Calculated properties

BEEF-vdW run on BeSnSeTe (space group P6₃mc) finished: formation energy from the elements = -0.30 eV atom⁻¹
GGA-PBEsol run on AlAgCo₂ (space group P3m1) finished: polycrystalline longitudinal elastic wave velocity v_l = 5.349 km/s, transverse sound velocity v_t of the polycrystalline aggregate = 2.662 km/s, Debye temperature derived from elastic moduli = 377.5 K
r²SCAN run on Zn₄CdSe₄Te (space group R3m) finished: lowest zone-center optical phonon frequency (negative if imaginary) = 25.63 cm-1
GGA-PBEsol run on AlMnGe (space group I4mm), at the lattice parameters of MnAlSi (remark: without LO-TO splitting) finished: highest Γ-point phonon frequency = 434 cm-1
r2SCAN+D3(BJ) run on MgGeAs2 (space group Pna21) finished: cell volume per atom = 24.3 A^3/atom
GGA-PBEsol run on YAl2InO6 (space group R-3) finished: Hill shear modulus = 77.15 GPa, polycrystalline Young's modulus (Hill) = 198.3 GPa, elastic modulus C11 = 318.0 GPa, elastic modulus C12 = 115.2 GPa, elastic modulus C13 = 73.55 GPa
GGA-PBEsol run on Au₃Cs₃P₂ (space group R-3m) finished: Debye temperature derived from elastic moduli = 105.4 K
PET-OMAD-S (machine-learned potential) run on BiCu₄Pd (space group F-43m) finished: cell volume per atom = 14.2 A^3/atom
r²SCAN run on PbSnGe₄ (space group Imm2), +4.5% shear, axes [010] and [100] finished: mean nearest-neighbour (NN) spacing = 2.548 Å, shortest center-to-vertex distance in the Sn coordination polyhedron = 2.657 Å, maximum distance from Sn to its first-shell neighbors = 2.856 Å
SCAN+rVV10 run on Al₃AuHf₃Si₂ (space group P-62m) finished: cell volume per atom = 16.5 A^3/atom
HSE run on BiPtBaO₆ (space group P312), -0.5% [11-20] uniaxial strain (remark: doubtful: the cell isn't fully relaxed) finished: cell volume per atom = 16.3 A^3/atom
PET-OMat-S (machine-learned potential) run on YScAsTe (space group R3m) finished: compression modulus = 69 GPa
DFT-LDA run on Rh₃V (space group Pm-3m) finished: cell volume per atom = 13.0 A^3/atom; vs experimental value: volume 13.55 Å³/atom (diffraction)
PET-OMat-S (machine-learned potential) run on Ta₂Si (space group P6₃/mmc) finished: formation energy from the elements = -0.19 eV atom⁻¹; vs experimental value: Ta2Si (I4/mcm): formation enthalpy -125.6 kJ/mol (298 K)
HSE run on Mg₂C₃ (space group Pnnm), (001) biaxial strain, ε = -1.2% finished: computed VBM–CBM gap = 2.60 eV
HSE run on Si₅GeSn₄ (space group I-4m2), pressure: 4 GPa finished: cell volume per atom = 24.6 A^3/atom
r²SCAN run on Sn4C5 (space group I4/m) finished: cell volume per atom = 14.4 A^3/atom
GGA-PBEsol run on Cd₃Ca₂Se₄Te (space group Cm), uniaxial strain ∥ [100]: +2.25%, transverse dimensions constant (remark: without LO-TO splitting) finished: highest Γ-point phonon frequency = 200 cm-1
HSE run on AuKO₂ (space group Cmcm), (001) biaxial strain, ε = +1.5% finished: computed smallest direct gap = 3.745 eV
HSE run on Au₆Fr₂SeS₃ (space group Cm) (remark: doubtful: it includes the strain energy of another functional's geometry) finished: mixing energy relative to FrAu₃Se₂ and FrAu₃S₂ in the P-3m1 structure = 1.266 meV atom⁻¹
DFT-LDA run on SrCO3 (space group Imm2) finished: computed VBM–CBM gap = 4.54 eV
GGA-PBEsol run on InTlCl₃ (space group R3) finished: low-frequency dielectric constant = 14.0
r²SCAN run on Pt2Mo-type Ni₂Mo, (001) biaxial strain, ε = -3% finished: lowest zone-center optical phonon frequency (negative if imaginary) = 172.7 cm-1
GGA-PBEsol run on chalcopyrite InAgS₂, +1% [100] uniaxial strain finished: E_strain = 0.199 meV atom⁻¹, axial stress under uniaxial loading (tensile positive) = 0.270 GPa
GGA-PBEsol run on Ta₂SiGe₃ (space group Cm) (remark: without LO-TO splitting) finished: highest Γ-point phonon frequency = 294 cm-1
GGA-PBEsol run on SnSi₅ (space group I-4m2), pressure: 3 GPa finished: cell volume per atom = 21.4 A^3/atom
rev-vdW-DF2 run on GeSi₆C₇ (space group I-4m2) finished: computed smallest direct gap = 1.448 eV
HSE run on ZrSr₆O₈ (space group Fm-3m), pressure: 2 GPa finished: cell volume per atom = 17.1 A^3/atom
r²SCAN run on HgMgTe₂ (space group Pmn2₁), pressure: 2 GPa finished: computed VBM–CBM gap = 1.11 eV
DFT-LDA run on Pt₄CoFeTa₂ (space group Cmmm), at the lattice parameters of Ta₂FeCoNi₄ finished: density of states within about 0.2 eV of the Fermi energy = 0.735 states/eV per atom, spin polarization near the Fermi level = -24.77 %, max. atomic spin moment m_s = 1.377 μ_B
PBEsol+SOC run on PtCuFe₂ (space group P4/mmm) finished: density of states within about 0.4 eV of the Fermi energy = 0.715 states/eV per atom, max. atomic spin moment m_s = 2.802 μ_B, highest atom-resolved orbital moment m_L in absolute value = 0.081 μ_B
MACE-MPA-0 (machine-learned potential) run on InCuSn₂ (space group P4/mmm) finished: cell volume per atom = 23.5 A^3/atom